* t-Te, +1.5% biaxial strain in the (0001) plane: PBE+D3(BJ) lowest ω_opt(Γ) (< 0 if imaginary) 79.73 1/cm
* In2GaAlN4 (I-4, No. 82), +1.5% shear strain between [100] and [001]: SevenNet-0 (machine-learned potential) strain energy Es 1.021 meV atom⁻¹, shearing stress (τ) 1.625 GPa
* Pb3CdSe4 (C2/m, No. 12): PET-MAD-S 1.6 (machine-learned potential) volume 27.8 Å³/atom
* olivine Mg2SiO4, -1.5% uniaxial strain along [100]: GGA-PBEsol largest Mg–ligand distance in the first coordination shell 2.204 Å, strain averaged over the two transverse directions 0.327 %
* Ga3AsP2O12 (C2, No. 5), +1.6% biaxial strain in the (100) plane, other dimensions held: GGA-PBEsol theoretical min. direct gap 3.881 eV
* NaLuHf2O6 (Pmm2): GGA-PBE theoretical Eg 3.21 eV
* NiIn3 (P4/mmm): MACE-MPA-0 (machine-learned potential) (remark: without LO-TO splitting) highest-frequency Γ mode without LO–TO splitting 134 1/cm
* Cu2S (I41/amd), +0.75% biaxial strain in the (001) plane: LDA near-Fermi-level density of states (DOS, window half-width ≈ 0.2 eV) 0.052 states/eV per atom
* Mn3SnC (P-4m2, No. 115): optB88-vdW near-Fermi-level density of states (DOS, window half-width ≈ 0.4 eV) 0.951 states/eV per atom, highest spin magnetic moment among all atomic sites 2.241 μB [observed: Mn3SnC (cubic antiperovskite, Pm-3m): ordered moment = 2.4 μB (powder, for Mn, neutron diffraction)]
* Cd3MgS2Se2 (P3m1, No. 156): SCAN direction-averaged hole mass mh (harmonic mean) 0.430 m0
* Ta2O5 (Cmmm), -1.6% biaxial strain in the (001) plane: HSE06@PBE theoretical min. direct gap 4.544 eV [observed: unstrained Ta2O5 (Amm2): band gap = 4.0 eV (powder, diffuse reflectance)]
* AgGaS2 (P-4m2): HSE06+D3(BJ) theoretical min. direct gap 1.853 eV [observed: AgGaS2 (I-42d): band gap = 2.73 eV]